DFT results

indium monosulfide (C2/m, No. 12), biaxially strained by -0.5% in the (001) plane
functional: revPBE+D3(BJ)
volume per atom: 22 A^3/atom
measured: unstrained InS (Pnnm): volume 23.29 Å³/atom (diffraction)

iron vanadate (Cmmm, No. 65)
functional: LDA
volume per atom: 9 A^3/atom
measured: FeVO4 (Cmcm): volume 11.86 Å³/atom (diffraction)

intermetallic Nb2Ta3Ru3 (R-3m, No. 166)
functional: PBE
volume per atom: 17 A^3/atom

cubic BaTiO3 (Pm-3m), -0.8% biaxial strain in the (001) plane
functional: PET-MAD-S 1.6 (machine-learned potential)
volume per atom: 13 A^3/atom
measured: unstrained BaTiO3 (Pm-3m): volume 12.89 Å³/atom (diffraction)

B4N3P (P-6m2, No. 187)
functional: MACE-MPA-0+D3(BJ) (machine-learned potential)
volume per atom: 10 A^3/atom

lead tin oxide (PbSn3O4) (Cm, No. 8), at 1 gigapascals
functional: rev-vdW-DF2
volume per atom: 18 A^3/atom

AlAsBN (P3m1, No. 156), at 5 gigapascals
functional: PBE
volume per atom: 12 A^3/atom

PtNi2 (Immm)
functional: PBEsol
volume per atom: 12 A^3/atom

molybdenum tantalum selenide (MoTaSe4) (P-6m2, No. 187)
functional: PBE+D3(BJ)
volume per atom: 21 A^3/atom

GaN (P63/mmc), at 1.5 GPa
functional: rev-vdW-DF2
volume per atom: 15 A^3/atom
measured: GaN (P63mc) at ambient pressure: volume 11.52 Å³/atom (diffraction)

gallium aluminum sulfide (GaAlS3) (Cm, No. 8)
functional: LDA
volume per atom: 18 A^3/atom

ordered InSe0.5S0.5 (P-3m1, No. 164), biaxially strained by +1% in the (0001) plane
functional: PBEsol+D3(BJ)
volume per atom: 27 A^3/atom

arsenic telluride (C2/m, No. 12)
functional: PBEsol+D3
volume per atom: 27 A^3/atom
measured: volume 28.35 Å³/atom (300 K, diffraction)

ordered MgGe0.5Si0.5N2 (Pc, No. 7), ε_[100] = +2.4%, uniaxial
functional: PET-OMAD-S (machine-learned potential)
volume per atom: 11 A^3/atom

Ga3AlN4 (Cm)
functional: GFN1-xTB (tight binding)
volume per atom: 13 A^3/atom

indium(I) bromide (Cmcm, No. 63)
functional: r2SCAN
volume per atom: 33 A^3/atom
measured: volume 32.67 Å³/atom (diffraction)

MgZnO2 (R-3m)
functional: PET-OMat-S (machine-learned potential)
volume per atom: 10 A^3/atom

Cs3CuCrO4 (Amm2)
functional: PBE+U
volume per atom: 22 A^3/atom

niobium arsenide (I41md, No. 109)
functional: LDA
volume per atom: 17 A^3/atom
measured: volume 17.39 Å³/atom (diffraction)

spinel cadmium indate (Fd-3m, No. 227), biaxially strained by +1.5% in the (110) plane
functional: PET-OMat-S (machine-learned potential)
volume per atom: 15 A^3/atom
measured: unstrained CdIn2O4 (Fd-3m): volume 13.75 Å³/atom (diffraction)

cubic Rb2SiF6 (Fm-3m), +1% uniaxial strain along [001]
functional: PBE
volume per atom: 18 A^3/atom

rocksalt tin antimonide (Fm-3m, No. 225), biaxially strained by +0.8% in the (001) plane
functional: SevenNet-l3i5 (machine-learned potential)
volume per atom: 30 A^3/atom
measured: unstrained SnSb (Fm-3m): volume 28.79 Å³/atom (diffraction)

AuBr2ClCs (Cm, No. 8), at 1.5 gigapascals
functional: PBEsol
volume per atom: 30 A^3/atom

La2ScFeO6 (P4/mmm)
functional: PET-OMat-S (machine-learned potential)
volume per atom: 13 A^3/atom

α-cobalt (P63/mmc, No. 194)
functional: MACE-MPA-0 (machine-learned potential)
volume per atom: 11 A^3/atom
measured: volume 11.08 Å³/atom (diffraction)

RuCo5 (Amm2), +3% biaxial strain in the (100) plane
functional: SevenNet-l3i5 (machine-learned potential)
volume per atom: 12 A^3/atom

ordered Hf0.5Zr0.5O2 (Pmmn, No. 59), ε_[100] = -1%, uniaxial
functional: PET-OMat-S+D3(BJ) (machine-learned potential)
volume per atom: 11 A^3/atom

L12 TaCo3 (Pm-3m)
functional: PBE
volume per atom: 12 A^3/atom
measured: volume 12.36 Å³/atom (diffraction)

ordered Rb0.6Na0.4Br (I4/mmm, No. 139), at 2 gigapascals
functional: PBE
volume per atom: 34 A^3/atom

silver
functional: LDA
volume per atom: 16 A^3/atom
measured: volume 17.06 Å³/atom (diffraction)

ordered Co2Ge0.75Si0.25 (Pmm2, No. 25)
functional: PBEsol
volume per atom: 11 A^3/atom

copper scandium gallium oxide (Cu2ScGaO4) (P-3m1, No. 164)
functional: PBE
volume per atom: 12 A^3/atom